First-principles data

Bi2O2(TeO3) (Aem2)
functional: r²SCAN+rVV10
average volume per atom: 16.3 Å3/atom
expt.: volume = 16.48 Å³/atom (diffraction)

orthorhombic Pb4TeCl6 (Imm2, no. 44)
functional: r²SCAN+rVV10
magnetization M: 0.00 μ_B/atom

AlTi2O5 (Cmcm)
functional: r2SCAN
calculated density: 3.89 g/cc
E_hull (compound itself excluded from the hull): 27 meV per atom
energy of cohesion: 6.64 eV/atom

monoclinic Rb16K7SrRh8Cl48 (Cm, no. 8)
functional: r2SCAN
calculated density: 2.70 g/cc
E_hull (compound itself excluded from the hull): 28 meV per atom
energy of cohesion: 3.31 eV/atom

rhombohedral MgIn2Te4 (R-3m, no. 166)
functional: r²SCAN+rVV10
average volume per atom: 30.0 Å3/atom

orthorhombic BaW2O6 (110) (Cmcm, no. 63)
functional: r2SCAN
workfunction: 2.39 eV

triclinic TiNbSbO6 (P-1, no. 2)
functional: G0W0 from r²SCAN (with r²SCAN's spin-orbit coupling added)
calculated minimum direct band gap (G0W0+SOC): 3.94 eV
calculated minimum direct gap minus fundamental gap from G0W0 with spin-orbit coupling: 0.00 eV

orthorhombic Cd4Se3S (Pmn21, no. 31), Cu dopant on a Cd site
functional: r²SCAN+rVV10, against HSE06's band edges
acceptor CTL w.r.t. VBM: 1.13 eV
ionization energy of the deepest defect level, measured from the nearer band edge: 0.59 eV
defect luminescence band maximum: 0.39 eV
defect capture barrier Eb (classical): 0.19 eV

CuHg2BS4 (Pmn21), (110) surface
functional: r2SCAN
specific surface energy: 0.17 J/m2

rhombohedral Tl2Hf5N3 (R-3m, no. 166)
functional: r2SCAN
calculated density: 14.09 g/cc
E_hull (compound itself excluded from the hull): 50 meV per atom
energy of cohesion: 6.20 eV/atom
density of states at the Fermi level: 0.32 per eV per atom

Nd3MgIn2 (P-3m1)
functional: r2SCAN
ΔEf: -0.49 eV/atom

Cr2O3 (R-3c), (0001) surface
functional: r²SCAN+U
specific surface energy: 1.91 J/m2

tetragonal Zr3Si2 (P4/mbm, no. 127), dilute-limit Bi incorporation
functional: r2SCAN
bismuth heat of solution: 0.11 eV
solution energy of Bi referenced to its chemical potential at saturation: 0.95 eV
Bi impurity relaxation volume Ω_rel: 13.6 Å³

NaHSO4·H2O (Cc), (100) surface
functional: r²SCAN+rVV10
specific surface energy: 0.37 J/m2

orthorhombic Cd2ZnS3 (310) (Cmc21, no. 36)
functional: r²SCAN+rVV10
specific surface energy: 0.56 J/m2

triclinic Ba3SrCa2W2O12 (P1, no. 1)
functional: a hybrid's calculation of manganese's light (HSE06 ΔSCF on r²SCAN+U's structure, scaled to measurement)
Mn²⁺ emission energy: 1.937 eV